Simulation summary

Task: estimate the PET-OMAD-S (machine-learned potential) result for Ge4AlInN2 (P-6m2).
Answer: average volume per atom 16.8 A^3/atom

Task: estimate the PBEsol result for Sr2F3Cl (R3m).
Answer: conduction-band effective mass 0.49 m0

Q: What does PBEsol give for TiMg2SiO6 (R3) (remark: without LO-TO splitting)?
A: The maximum zone-center phonon frequency (no LO-TO splitting) is 719 cm⁻¹.

Task: estimate the PBE result for a 2D sheet of zirconium monochloride.
Answer: density of states within about 0.2 eV of the Fermi energy 0.249 states/eV per atom

Task: estimate the PBEsol result for zirconium germanate (P4/nbm).
Answer: lowest zone-center optical phonon frequency (negative if imaginary) 140.2 cm⁻¹, orientationally averaged electronic relative permittivity εr,∞ 5.100, direction-averaged n(0) 2.258 and birefringence (ne − no) 0.007

Q: What does PBEsol give for a 2D sheet of GeSb2Se2Te2 (+3.6% in-plane biaxial strain) (remark: doubtful)?
A: The electron affinity (EA) is 4.44 eV.

Task: estimate the PBE result for Ga5In2As7 (R3m) (+1% biaxial strain parallel to (0001)).
Answer: unit-cell parameter a 4.199 Å, c-axis lattice parameter 71.03 Å, D_calc 5.065 g/cc, nearest-neighbor distance averaged over all atoms 2.517 Å, smallest first-neighbour distance of gallium 2.483 Å and maximum distance from Ga to its first-shell neighbors 2.547 Å

Q: What does MACE-MPA-0 (machine-learned potential) give for VTi2Hf2N5 (I4/mmm)?
A: The elastic stiffness coefficient c44 is 89.03 GPa, the νH is 0.292, the longitudinal wave velocity of the polycrystalline aggregate is 6.651 km/s, the transverse sound velocity vt of the polycrystalline aggregate is 3.607 km/s and the θD from elastic constants is 547.9 K.

Task: estimate the PBE result for CuNaCl2 (P4/mmm).
Answer: bulk elastic modulus 37 GPa

Task: estimate the GW (G0W0@PBE) result for zinc-blende aluminum phosphide (F-43m).
Answer: calculated lowest direct bandgap 4.036 eV
In the lab, AlP (F-43m) shows a smallest direct gap of 3.63 eV (zincblende, at zone centre, extrapolated to 0 K).

Task: estimate the PBE result for Pb2F2ClBr (P4mm) (uniaxial strain ∥ [100]: +3%, transverse dimensions constant).
Answer: calculated band-gap energy 2.98 eV

Q: What does PBE give for TiSiC2 (P-4m2) (remark: without LO-TO splitting)?
A: The maximum zone-center phonon frequency (no LO-TO splitting) is 748 cm⁻¹.

Task: estimate the PET-OMat-S (machine-learned potential) result for Ge3Si (P-4m2) (uniaxial strain ∥ [100]: +1.5%, transverse dimensions constant) (remark: without LO-TO splitting).
Answer: maximum zone-center phonon frequency (no LO-TO splitting) 377 cm⁻¹

Task: estimate the PW91 result for WTeO6 (P4cc) (remark: doubtful: it includes the strain energy of another functional's geometry).
Answer: formation energy -1.15 eV per atom

Q: What does PBE give for InAlO3 (Pm-3m) (at 6 GPa)?
A: The unit-cell parameter a is 3.674 Å, the D_calc is 6.356 g/cc, the nearest-neighbor distance averaged over all atoms is 1.989 Å, the smallest first-neighbour distance of indium is 2.598 Å, the maximum distance from In to its first-shell neighbors is 2.598 Å and the ΔV/V0 is -3.076 %.

Q: What does PBEsol give for Cu5Co9 (P3m1) (-2.4% biaxial strain parallel to (0001))?
A: The unit-cell parameter a is 2.407 Å, the c-axis lattice parameter is 28.95 Å, the D_calc is 9.697 g/cc, the nearest-neighbor distance averaged over all atoms is 2.404 Å, the smallest first-neighbour distance of copper is 2.407 Å and the maximum distance from Cu to its first-shell neighbors is 2.544 Å.

Task: estimate the LDA result for In3ScO6 (R3) (uniaxial strain ε = -2% along [11-20]) (remark: doubtful).
Answer: mh* (harmonic average over directions) 1.803 m0

Task: estimate the r²SCAN result for PtNi3Al4 (P4/mmm) (-4.5% uniaxial strain along [110]).
Answer: density of states within about 0.2 eV of the Fermi energy 0.414 states/eV per atom

Q: What does PBEsol give for Sn2Si3Ge5 (C2) (uniaxial strain ε = -3% along [100])?
A: The average volume per atom is 23.4 A^3/atom.

Q: What does PET-OMAD-S (machine-learned potential) give for AlP2 (P6/mmm)?
A: The average volume per atom is 15.5 A^3/atom.

Q: What does PBE give for GaIn3Sc2N6 (P4mm) (uniaxial strain ε = -2.4% along [001])?
A: The unit-cell parameter a is 3.276 Å, the c-axis lattice parameter is 13.43 Å, the D_calc is 6.780 g/cc, the nearest-neighbor distance averaged over all atoms is 2.183 Å, the smallest first-neighbour distance of scandium is 2.079 Å and the maximum distance from Sc to its first-shell neighbors is 2.316 Å.

Task: estimate the PBE result for alpha-titanium (P63/mmc) (under 8 GPa pressure).
Answer: calculated band-gap energy 0.00 eV
In experiments on Ti (P63/mmc) at ambient pressure, the band gap is 0 eV (a metal, no gap).

Q: What does PBEsol give for Ni3Co3Fe2 (P4mm)?
A: The formation energy is -0.04 eV per atom.

Task: estimate the PBE+SOC result for B1 potassium fluoride.
Answer: average volume per atom 19.8 A^3/atom
As measured, it has a volume of 19.11 Å³/atom (diffraction).